formula, space group, system, experimental value, functional, remark, largest spin moment on one atom [μB]
IrFe₂Ni, "P4/mmm, No. 123", -, -, GGA-PBEsol, -, 2.674
alpha-Cr₂O₃, -, -, "ordered moment 2.76 μB (corundum, for Cr)", r2SCAN+rVV10, -, 2.742
(10-10) CoCu surface, "P6₃/mmc, No. 194", 4.3 Å film, -, GGA-PBEsol, -, 1.667
4H-BaMnO3, P63/mmc, -, "BaMnO3 (P63cm): ordered moment 1.31 μB (for Mn, at 1.7 K, by neutron diffraction, on a powder)", BLYP, not the ground state, 2.642
Mn₂PAsS₆, "Cm, No. 8", "ultrathin sheet, 1 layer", -, LDA, -, 1.947
(010) CdCoF₄ surface, "Cmmm, No. 65", 13.9 Å film, -, GGA-PBEsol, -, 2.679
MgZn₃S₄, "Pmm2, No. 25", "substitutional P impurity at the S site (P_S) (next to 2 Mg and 2 Zn), under +3% of biaxial strain in the (001) plane, 6.25% P", -, RPBE, -, 0.616
(110) CrVO₄-III surface, -, 9.3 Å film, -, GGA-PBE, -, 1.938
Ge₃Si₃N₈, "R3, No. 146", "neutral Ge vacancy defect (Vac_Ge), 28-atom cell", -, GGA-PBE, doubtful, 0.508
NiO₈ICl, "R3, No. 146", "ultrathin sheet, 2 layers", -, PBE0, -, 1.725
SiO₂, "P2₁3, No. 198", "neutral Si vacancy defect (Vac_Si) (site 1 of 2), 24-atom cell", -, r²SCAN, doubtful, 0.742
B1 KCl, -, "substitutional Se impurity at the Cl site (Se_Cl), 1 in 16", -, GGA-PBEsol, doubtful, 0.688
CrSiTe₃, "R-3, No. 148", "ultrathin sheet, 1 layer", -, LDA, -, 3.568
AuCrO2, R-3m, -, -, revPBE, -, 2.723
Y4Sc4Si4O19F, P1, -, -, revPBE, -, 0.317
MgVF₅, "C2/c, No. 15", -, -, LDA+U, -, 1.857
ScB₇N₈, "Cm, No. 8", "neutral N vacancy defect (Vac_N) (site 7 of 8), 48-atom cell", -, r²SCAN, -, 0.119
zinc-blende GaAs, "F-43m, No. 216", "neutral native As interstitial (Asᵢ), 32-atom cell", -, r²SCAN, -, 0.129
MoSiC₂, "P3m1, No. 156", "substitutional Cr impurity at the Mo site (Cr_Mo) (site 2 of 2), 1 in 8", -, GGA-PBE, doubtful, 1.201
Na2CoSnO4, C2/m, "(010) surface, 4.7 Å film", -, GGA-PBE, -, 2.410
Mg₂Mn₃O₈, "C2/m, No. 12", -, -, GGA-PBEsol, -, 2.752
NdTaO4, P2/c, -, -, r2SCANh, -, 2.688
Al₂MnCu, "P4/mmm, No. 123", -, -, GGA-PBEsol, -, 2.054
brucite-type H₂FeO₂, -, "ultrathin sheet, 1 layer", -, HSE03, -, 3.686
VSe, P63/mmc, "(11-20) surface, 3.6 Å film", -, HSE03, not the ground state, 2.721
tolbachite (CuCl₂), "C2/m, No. 12", -, "ordered moment 0.5 μB (monoclinic layered, for Cu, 2 K, neutron powder diffraction)", PBE+D3(BJ), -, 0.497
ScInN₂, "P3m1, No. 156", "neutral Sc vacancy defect (Vac_Sc), under -2% of biaxial strain in the (0001) plane, 36-atom cell", -, GGA-PBEsol, -, 0.547
Na2Cu2TeO6, C2/m, -, -, r²SCAN, -, 0.650
Hf2TiVO8, Pm, -, -, r²SCAN, -, 0.728
MnCr2O4, F-43m, -, -, GGA-PBE, -, 4.447
beta-Si₃N₄, "P6₃/m, No. 176", "substitutional C impurity at the N site (C_N) (site 1 of 2), 1 in 16", -, optB86b-vdW, -, 0.355
HfVO₄, "Cmmm, No. 65", -, -, WC, -, 1.003